At the r2SCAN+rVV10 level, Hf5SiN8 (I-4) shows a theoretical energy band gap of 2.12 eV.
At the GGA-PBEsol level, Ba2LiOsO6 (Fm-3m) (remark: doubtful: the smearing may have much effect on the result) shows a magnetic moment per atom of 0.00 Bohr magnetons per atom.
According to GGA-PBEsol, HfZrNbN3 (No. 107) has a V/N of 11.2 Å³ per atom.
According to SevenNet-l3i5 (machine-learned potential), Cu3In2AlO6 (P-3m1) has an enthalpy of formation of -1.37 eV/atom.
At the LDA level, Ti2W2Cu (No. 8) (uniaxially strained by +2% along [010], zero transverse strain) shows a theoretical energy band gap of 0.00 eV.
At the vdW-DF-C09 level, NaPb2LaTi4O12 (P-42m) (remark: doubtful) shows a directional harmonic mean hole mass ⟨1/mh*⟩⁻¹ of 1.195 m0.
According to GGA-PBE, Tl6WO6 (No. 148) has an enthalpy of formation of -1.11 eV/atom.
According to revTPSS, Mg4HfSnSi2N8 (No. 1) (constrained to the Mg4SnGeSi2N8 lattice) has an electron effective mass m* of 0.33 m0.
According to r²SCAN, ZrTi3O8 (No. 21) (+3% axial strain in the [001] direction) has a theoretical energy band gap of 2.55 eV.
According to TPSS, CsYOS (No. 25) has a directional harmonic mean hole mass ⟨1/mh*⟩⁻¹ of 0.924 m0.
Experimentally, MgTiO3 (R-3) at ambient pressure has a band gap of 3.7 eV (298 K). At the r2SCAN+rVV10 level, geikielite (magnesium metatitanate) (at p = 3 GPa) shows a theoretical energy band gap of 4.12 eV.
According to GGA-PBE, In2Ga3Sb5 (No. 160) (biaxial ε∥ = +2%, (0001) plane) has an a-axis length of 4.608 Å, a c of 54.79 Å, a density of 5.180 g cm⁻³, an average nearest-neighbour interatomic distance of 2.744 Å, a distance from gallium to the closest atom in its first coordination shell of 2.695 Å and a first-shell Ga bond distance (max.) of 2.783 Å.
According to GGA-PBEsol, MoFe (No. 65) has an average DOS within approximately ±0.4 eV of the Fermi level of 0.853 states/eV per atom and a largest atomic spin magnetic moment of 2.033 μB.
At the EAM (force field) level, Ti2CuAl (No. 47) (remark: doubtful: it relaxed to a cell whose proportions differ from the given one's by over 8%) shows a V/N of 16.1 Å³ per atom.
At the WC level, LuGaO3 (P3m1) shows a theoretical energy band gap of 0.97 eV.
Measurements on TaVO5 (Pnma) find a volume of 16.19 Å³/atom (diffraction). According to r²SCAN, TaVO5 (No. 6) has a V/N of 12.4 Å³ per atom.
At the PET-OMat-S+D3(BJ) (machine-learned potential) level, InSb3Se2Te4 (No. 6) shows a compression modulus of 41 GPa.
Experimentally, unstrained NiMn (Pm-3m) has a volume of 13.23 Å³/atom (diffraction). At the PET-OMat-S (machine-learned potential) level, B2 NiMn (Pm-3m) (+2% biaxial strain in the (001) plane) shows a V/N of 12.5 Å³ per atom.
At the LDA level, ilmenite CoMnO3 shows a V/N of 8.8 Å³ per atom.
At the PET-OMat-S (machine-learned potential) level, TiWAl2 (No. 47) shows a V/N of 15.7 Å³ per atom.
At the HSE level, a sheet of InNbN2Br2 (remark: doubtful) shows a conduction band minimum below the vacuum level of 4.40 eV.
At the GGA-PBEsol level, NaMgHBr2 (P2/m) shows an electron effective mass m* of 0.36 m0.
When unstrained NaCl (Fm-3m) is measured, the static permittivity is 5.85 (single crystal, static). At the PBE+D3 level, rock-salt NaCl (uniaxially strained by +3% along [111], zero transverse strain) shows a static εr of 7.4.
As measured, MgGeN2 (Pna21) has a band gap of 4.28 eV (film, optical transmittance). At the HSE06@PBE level, orthorhombic magnesium germanium nitride (No. 33) (+2% axial strain in the [010] direction) shows a theoretical energy band gap of 3.99 eV.